In the lab, SbO2 (Pna21) shows a formation enthalpy of -214 kcal/mol for Sb2O4, or -1.55 eV/atom (orthorhombic, 298 K). At the r²SCAN level, cervantite (SbO2) shows a formation energy of -1.49 eV per atom.
Measurements on CoSb3 (Im-3) find a highest zone-centre phonon of 275 cm⁻¹ (skutterudite, highest infrared-active F_u mode, far-infrared spectroscopy). According to vdW-DF2, CoSb3 [#204] (remark: without LO-TO splitting) has a highest zone-center phonon of 210 cm⁻¹.
Measurements on MgWO4 (P2/c) find a formation enthalpy of -366.3 kcal/mol (298 K). According to r²SCAN+rVV10, corrected for spin-orbit coupling, wolframite-type MgWO4 [#13] has a formation energy of -2.69 eV per atom.
According to HSE06+D3, skutterudite LaRu4P12 has a volume of 14.7 Å³ per atom.
Experiment gives SrO (Fm-3m) a = 5.16 Å (powder, X-ray diffraction). According to r²SCAN+D4, rock salt SrO has a lattice constant a of 5.149 Å.
In experiments on ZrRh3 (Pm-3m), the volume is 15.14 Å³/atom (diffraction). According to optB86b-vdW, L12 ZrRh3 [#221] has a volume of 15.2 Å³ per atom.
According to PBE+U, perovskite KCoF3 (remark: the highest polar mode's) has a TO phonon at Γ of 204 cm⁻¹.
According to AM05, Ni3TeO6 [#146] has a magnetic moment of 0.20 μB per atom.
According to rev-vdW-DF2, K2NiF4-type Sr2RuO4 has a magnetic moment of 0.00 μB per atom.
In the lab, Co3O4 (Fd-3m) shows an ordered moment of 3.26 μB (spinel, for Co, 4.2 K, Co2+ on tetrahedral A sites). At the r²SCAN0 level, Co3O4 [Fd-3m] shows a spin moment of Co of 2.51 μB.
According to vdW-DF-cx, K2EuSiSe5 [#14] has a formation energy of -1.12 eV per atom.
As measured, AgTe (Pnma) has a band gap of 0.73 eV (orthorhombic). At the r²SCAN0 level, empressite (AgTe) (geometry from r2SCAN plus rVV10 nonlocal correlation) shows a calculated band gap of 1.59 eV.